DFT results

Experimentally, CuIn0.5Ga0.5Te2 (alloy, I-42d) has a band gap of 1.27 eV (film, optical absorption). According to PBE0, tetragonal ordered CuIn$_{0.5}$Ga$_{0.5}$Te$_{2}$ [I-4, #82] (under biaxial strain of +1.5% in the (110) plane) has a calculated band-gap energy of 1.5 eV.
According to DFT (LDA), Pb2SnBr6 [R-3m] (at 4 GPa) has a calculated band-gap energy of 1.6 eV.
As measured, Sc2O3 (Ia-3) has a band gap of 6.0 eV (approximate). According to r2SCANh, Sc2O3 [R-3] has a calculated band-gap energy of 5.6 eV.
At the GAM level, SrPb4Se4S [Immm] shows a calculated band-gap energy of 1.2 eV.
According to WC, Au5Se [P-62m] has a calculated band-gap energy of 0.0 eV.
At the EV93 level, trigonal ordered AlP$_{0.5}$As$_{0.5}$ [P3m1, #156] (uniaxial strain ∥ [0001]: +1.5%) shows a calculated band-gap energy of 2.0 eV.
At the TASK level, monoclinic AlScO$_{3}$ [P2$_{1}$/m, #11] (under biaxial strain of -1.5% in the (100) plane) shows a calculated band-gap energy of 6.2 eV.
In the lab, BiPbO2Br (I4/mmm) shows a band gap of 2.47 eV. At the DFT-PBEsol level, tetragonal BiPbO$_{2}$Br [I4mm, #107] shows a calculated band-gap energy of 1.6 eV.
According to DFT-HSE06, Ba2Pb3SnS6 [C2] has a calculated band-gap energy of 1.8 eV.
At the OFR2 level, MgCuO2 [P4/mmm] shows a calculated band-gap energy of 0.0 eV.
According to DFT-r2SCAN, rhombohedral Al$_{4}$BAs$_{3}$P$_{2}$ [R3m, #160] has a calculated band-gap energy of 0.8 eV.
When Na3PS4 (P-421c) is measured, the band gap is 4.05 eV (powder, UV-vis diffuse reflectance). At the DFT-HSE06 level, orthorhombic Na$_{3}$PS$_{4}$ [Pmn2$_{1}$, #31] shows a calculated band-gap energy of 4.0 eV.
Experimentally, AlPt (P213) has a band gap of 0 eV (a metal, no gap). At the SG4 level, monoclinic AlPt [P2/m, #10] shows a calculated band-gap energy of 0.0 eV.
At the SOGGA level, tetragonal SnAg$_{2}$MgS$_{4}$ [P-42m, #111] (under biaxial strain of -2% in the (001) plane) shows a calculated band-gap energy of 0.5 eV.
According to DFT-HSE06, YRuIr [Imma] (+3% biaxial strain in the (001) plane, other dimensions held) has a calculated band-gap energy of 0.0 eV.
According to DFT-r2SCAN, ScAlN2 [I41/amd] (-3% biaxial strain in the (110) plane) has a calculated band-gap energy of 1.1 eV.